| compound | space group | case | theory | calculated band gap [eV] | measured |
|---|---|---|---|---|---|
| hexagonal close-packed argon | - | - | HSE06+D3 | 10.20 | Ar (solid, Fm-3m): band gap = 14.16 eV |
| ordered Hf<sub>1.5</sub>Zr<sub>1.5</sub>N | R32, #155 | at 9 GPa | PBEsol | 0.00 | - |
| AlCu<sub>6</sub> | C2/m, #12 | on the lattice of CoCu6 | HSE06 | 0.00 | - |
| BeAs<sub>2</sub> | C2/c, #15 | at 8 GPa | PBEsol | 0.25 | - |
| GdLiS<sub>2</sub> | R-3m, #166 | - | MS1 | 1.78 | - |
| ScCoBC | Pmm2, #25 | - | v2-sregTM | 0.00 | - |
| USbAsO6 | - | sheet, +3% biaxial strain in its plane | HSE06 | 3.69 | - |
| ordered Sn<sub>0.75</sub>Si<sub>0.25</sub> | Imm2, #44 | at 1 GPa | r2SCAN | 0.00 | - |
| Zn<sub>2</sub>OCl<sub>2</sub> | Fddd, #70 | +0.5% uniaxial strain along [001] | HSE06 | 3.90 | - |
| tantalum phosphide | I4<sub>1</sub>md, #109 | +3% biaxial strain in the (100) plane, other dimensions held | HISS | 0.00 | unstrained TaP (I41md): band gap = 0 eV (metallic, no gap) |
| NdAgIn3 | I4mm | - | HSE06 | 0.00 | - |
| K<sub>2</sub>ZrPoO<sub>6</sub> | P4/mmm, #123 | P4/mmm order with 33% unlike pairs | LDA | 0.00 | - |
| ordered Hf<sub>1.5</sub>Ti<sub>0.5</sub>CS | P-3m1, #164 | +2.4% biaxial strain in the (0001) plane, other dimensions held | r2SCAN | 0.00 | - |
| ordered MgSn<sub>0.5</sub>Si<sub>0.5</sub>N<sub>2</sub> | I-42m, #121 | at 4.5 GPa | TPSS | 1.42 | - |
| ordered Li<sub>0.5</sub>Na<sub>0.5</sub>TaO<sub>3</sub> | Amm2, #38 | - | HSE06@PBE | 4.39 | - |
| GaAlSTeSe | P1, #1 | - | B3PW91 | 3.17 | - |
| C<sub>2</sub>H<sub>2</sub>BClF<sub>3</sub>N | P-1, #2 | - | r2SCAN+D3(BJ)-ATM | 5.09 | - |
| CoPtNi<sub>2</sub>Si<sub>4</sub> | I4mm, #107 | -2.4% biaxial strain in the (001) plane | mTASK | 0.00 | - |
| HfZr2N | Immm | +1.5% biaxial strain in the (001) plane, other dimensions held | r2SCAN | 0.00 | - |
| CaTiAs<sub>2</sub>O<sub>8</sub> | C2/m, #12 | - | DD-PBE0 | 4.68 | - |
| lead zirconate | P2<sub>1</sub>/m, #11 | +2.4% uniaxial strain along [010] | mBJ | 3.72 | - |
| Li<sub>2</sub>CdSiS<sub>2</sub>Te<sub>2</sub> | C2, #5 | - | PBEsol | 1.72 | - |
| Ag<sub>2</sub>ZnGa<sub>2</sub>S<sub>5</sub> | Cm, #8 | - | r2SCANh | 1.63 | - |
| ScRu<sub>2</sub>GeSi | I4mm, #107 | - | PBEsol+DMFT | 0.00 | - |
| zirconium germanate | Cm, #8 | - | LDA+U | 3.00 | - |
| ordered Mg<sub>0.25</sub>Hg<sub>0.75</sub>S | R3m, #160 | +1% uniaxial strain along [1-100] | HSE06 | 0.94 | - |
| Ag<sub>2</sub>TiCl<sub>6</sub> | R-3, #148 | on the lattice of Ag2ZrCl6 | HSE06+D3(BJ) | 2.87 | - |
| NaLiZnS<sub>2</sub> | I-4m2, #119 | - | HSE06 | 3.10 | NaLiZnS2 (alloy, P-3m1): band gap = 3.41 eV (UV-Vis transmission) |
| HfNb<sub>2</sub>Cu | P4/mmm, #123 | on the lattice of HfZr2Cu | MS-PBEl | 0.00 | - |
| Hf<sub>2</sub>Zr<sub>2</sub>NbS<sub>10</sub> | P3m1, #156 | at 1 GPa | r2SCAN+D3(BJ) | 0.00 | - |
| LiLuTe2 | R-3m | - | PBEsol+SOC | 0.59 | - |
| Mg3Hg2Zn3S8 | P3m1 | on the lattice of Cd3Hg2Zn3S8 | PBEsol | 0.88 | - |